Calculated properties

When In3P2Sb in #119 (under 4.5 GPa) is calculated with PBE+D3(BJ), the computed lowest direct bandgap is 0.261 eV.

When Hg2Zn4Se3Te3 in #156 (sheared by +6.75% between the [11-20] and [0001] axes) is calculated with HSE06, the computed lowest direct bandgap is 0.317 eV.

When unstrained Cu2O (cuprite, Pn-3m) is measured, the band gap is 2.1 eV. When cuprite (Cu2O) (+1.5% strain applied along the [001] axis) is calculated with PBE, the computed lowest direct bandgap is 0.432 eV.

We ran HSE06@PBE on HfMoO5 in #5 and found that its computed lowest direct bandgap is 3.695 eV.

As measured, BN (hexagonal (layered), P63/mmc) has a smallest direct gap of 6.42 eV (film, 300 K, photocurrent excitation spectroscopy). When w-BN in #186 (+1% strain applied along the [1-100] axis) is calculated with WC, the computed lowest direct bandgap is 8.198 eV.

We ran GW (G0W0 from PBEsol) on ordered Hf0.5Zr0.5O2 in #7 and found that its computed lowest direct bandgap is 5.939 eV.

We ran PBEsol on InGaAlN3 in #9 (-1.2% biaxial strain parallel to (100)) and found that its computed lowest direct bandgap is 1.726 eV.

We ran PBEsol on WSeO6 in #99 (remark: doubtful: the gap is so narrow that the bands may be crossed or inverted) and found that its computed lowest direct bandgap is 0.773 eV.

We ran GLLB-SC on MgZnGaAl3O8 in R3m and found that its computed lowest direct bandgap is 6.687 eV.

We ran optB88-vdW on ordered Hf0.5Ti0.5O2 in #14 (uniaxial [100] strain of +2%, laterally clamped) and found that its computed lowest direct bandgap is 2.135 eV.

We ran PBEsol on Al3P2As in #156 (uniaxial [0001] strain of +1%, laterally clamped) and found that its computed lowest direct bandgap is 2.351 eV.

We ran PBE on Lu2Ge2O5 in P-3m1 and found that its computed lowest direct bandgap is 0.929 eV.

We ran AM05 on AlGe2TaO6 in #225 and found that its computed lowest direct bandgap is 2.029 eV.

We ran PBE on Ti2Si2N4SO in Cm (-0.5% biaxial strain in the (001) plane) and found that its computed lowest direct bandgap is 2.111 eV.

In experiments on GaP (F-43m), the smallest direct gap is 2.78 eV (298 K, at zone centre). We ran PBEsol on zinc-blende GaP in #216 and found that its computed lowest direct bandgap is 1.812 eV.

When WMoSTe3 in Imm2 (-3% biaxial strain in the (010) plane, other dimensions held) is calculated with rev-vdW-DF2, the computed lowest direct bandgap is 0.564 eV.

In experiments on unstrained Bi2Se3 (tetradymite, R-3m), the band gap is 0.27 eV (298 K). When rhombohedral Bi2Se3 in #166 (+3% biaxial strain parallel to (0001), zero out-of-plane strain) is calculated with PBE, the computed lowest direct bandgap is 0.149 eV.

When HfSnS2Se2 in P3m1 (+2% biaxial strain in the (0001) plane) is calculated with rev-vdW-DF2, the computed lowest direct bandgap is 0.818 eV.

When LaY2ScO6 in #146 is calculated with r2SCAN, the computed lowest direct bandgap is 5.008 eV.

In experiments on GeS0.5Se0.5 (alloy, Pnma), the smallest direct gap is 1.38 eV (polarised absorption and photoreflectance). When ordered GeS0.5Se0.5 in #31 is calculated with mBJ, the computed lowest direct bandgap is 1.645 eV.

In the lab, LiInS2 (Pna21) shows a band gap of 3.59 eV (298 K). When orthorhombic LiInS2 is calculated with HSE06@PBE, the computed lowest direct bandgap is 3.121 eV.

When YSc2AlN4 in Cm (-1% biaxial strain in the (001) plane) is calculated with PBE+rVV10L, the computed lowest direct bandgap is 1.182 eV.

When In0.5Ga0.5N (alloy, wurtzite, P63mc) is measured, the band gap is 1.75 eV (film, 295 K, optical absorption). When InGaN2 in P3m1 is calculated with PBEsol+D3, the computed lowest direct bandgap is 0.337 eV.

We ran HSE06 on Sc2Ge2Te5 in #164 (+1.6% biaxial strain parallel to (10-10)) and found that its computed lowest direct bandgap is 1.106 eV.

When GaAl2PAs2 in P3m1 (-1.2% biaxial strain in the (0001) plane) is calculated with GW (G0W0 from PBE), the computed lowest direct bandgap is 2.458 eV.

When InN (F-43m) is measured, the band gap is 0.61 eV (zincblende, direct). We ran HSE06 on InN in #216 and found that its computed lowest direct bandgap is 0.336 eV.

When ZrGe3O8 in C222 (+1% biaxial strain in the (001) plane, other dimensions held) is calculated with HSE06@PBE, the computed lowest direct bandgap is 3.758 eV.

We ran PBE+D3(BJ) on sinoite (Si2N2O) (+1% biaxial strain parallel to (100)) and found that its computed lowest direct bandgap is 5.047 eV.

When ordered W0.75Mo0.25O3 in #8 (+1.2% strain applied along the [100] axis) is calculated with mBJ, the computed lowest direct bandgap is 2.232 eV.

In the lab, unstrained TiO2 (anatase, I41/amd) shows a smallest direct gap of 3.5 eV. When TiO2 in P42/nmc (on the lattice of HfO2) is calculated with PBEsol, the computed lowest direct bandgap is 2.105 eV.

When LuBaPI2 in #187 (under 6 GPa) is calculated with PBE0, the computed lowest direct bandgap is 2.074 eV.

When In2AlP3 in #156 is calculated with HSE06@PBE, the computed lowest direct bandgap is 2.007 eV.